Formula  Symmetry  Method  Remark  Result  experiment
La2FeAlO6  P4/mmm, #123  CHGNet 0.3.0 (machine-learned potential)  without LO-TO splitting  top zone-centre optical mode 640 cm^-1  -
B1 potassium chloride  -  DFT-LDA  -  average electronic part of the relative permittivity 2.511; mean long-wavelength refractive index 1.585; refractive index difference n_e − n_o 0.000  electronic permittivity = 2.13 (rock-salt, square of optical refractive index), refractive index = 1.49 (at 1064 nm)
Hg2AsBr  P3m1, #156  DFT (PBE)  without LO-TO splitting  top zone-centre optical mode 182 cm^-1  -
Cd3ZnO4  P-6m2  DFT (r2SCAN)  -  calculated band gap 0.00 eV  Cd3ZnO4 (alloy, Fm-3m): optical gap = 2.8 eV